DFT results

* HfZr₄N₅ [Immm]: LDA density of states within about 0.2 eV of the Fermi level 0.302 states/eV per atom
* InGaPAs [R3m]: PBEsol lowest optical phonon at the zone centre (negative if imaginary) 52.60 cm⁻¹
* HTaS3 [R3m], at 2 GPa: PBEsol density of states within about 0.2 eV of the Fermi level 0.400 states/eV per atom
* titanium mononitride, in the ZrN lattice: PBEsol bulk modulus 88 GPa [observed: unstrained TiN (rock-salt, Fm-3m): bulk modulus 318 GPa]
* InGaPSb [R3m], -1.5% uniaxial strain along [11-20]: SevenNet-l3i5 (machine-learned potential) volume 28.1 Å³ per atom
* Mg₄As₂Te [P4/mmm]: PBEsol density 3.605 g/cm³, mean distance to the nearest neighbour 2.773 Å, lattice constant a 5.582 Å, lattice constant c 5.539 Å, mean distance from the Te site to its 6 nearest neighbours 2.784 Å
* BaPd₂PAs [P4mm]: PBEsol volume 20.7 Å³ per atom
* Hf₂SnGeO₈ [Cmmm]: MACE-MPA-0 (machine-learned potential) (remark: without LO-TO splitting) highest zone-center phonon frequency 750 cm⁻¹
* TiSiC₂ [R3m], in the GeSiC₂ lattice: PET-OMAD-S (machine-learned potential) (remark: without LO-TO splitting) highest zone-center phonon frequency 1053 cm⁻¹
* K3NiF5 [P4/mbm]: r2SCAN largest spin moment on one atom 1.720 μB
* hexagonal silver(I) oxide, biaxially strained by +4.5% in the (0001) plane, cell otherwise fixed: PBEsol+SOC density of states within about 0.2 eV of the Fermi level 0.649 states/eV per atom, mean Fermi velocity 3.512 10⁵ m/s
* HfTi₃O₈ [C2/m], uniaxially strained by +3% along [010]: PBE hole mass (harmonic mean over directions) 1.921 m_e
* pyrite-type ruthenium ditelluride, (001) biaxial strain, ε = +1%: r2SCAN energy relative to the unstrained cell 3.977 meV/atom, mean in-plane stress, positive in tension 2.804 GPa
* CdZnO2 [Cm], +1.5% biaxial strain in the (001) plane: r²SCAN0 calculated smallest direct gap 2.433 eV
* LiIn [Pm3̄m], in the LiPb lattice: revPBE+D3(BJ) calculated band gap 0.00 eV
* BaYAgCuO₅ [P4mm], (001) biaxial strain, ε = +1%: PBE (remark: doubtful) density of states within about 0.2 eV of the Fermi level 0.425 states/eV per atom
* Ni2PAsS2 [P21], +2% biaxial strain in the (001) plane: r2SCAN calculated band gap 0.00 eV
* zinc-blende SnC [F-43m], -1.6% uniaxial strain along [110]: BLYP energy relative to the unstrained cell 2.743 meV/atom, uniaxial stress, positive in tension -3.193 GPa
* InAl₂AsSb₂ [P3m1], in the GaAl₂AsSb₂ lattice: PET-OMAD-S (machine-learned potential) bulk modulus 67 GPa
* β-indium monoselenide: r²SCAN+D3(BJ) calculated smallest direct gap 0.780 eV [observed: band gap 1.34 eV (as the energy of the lowest free exciton, at 17 K, by optical absorption, on a single crystal)]
* Pb₂TiMoO₆ [Fm3̄m]: r2SCAN (remark: doubtful) spin polarisation near the Fermi level 75.82 %, largest spin moment on one atom 1.427 μB
* orthorhombic iron(II) disulfide: GW (G₀W₀@PBE) (remark: doubtful: differences from other cells or methods may come from unequal k-meshes, smearings or other settings) calculated band gap 0.65 eV
* Mg₃Cu₂O₄Cl₂ [I4/mmm], 6 GPa: r2SCAN lattice constant a 3.718 Å, lattice constant c 18.63 Å, density 4.320 g/cm³, mean distance to the nearest neighbour 2.115 Å, shortest distance from Mg to its first shell of neighbours 2.288 Å, longest distance from Mg to its first shell of neighbours 2.339 Å
* hafnium disulphide [Fd3̄m], (111) biaxial strain, ε = +1%: PBE0@PBE calculated smallest direct gap 2.233 eV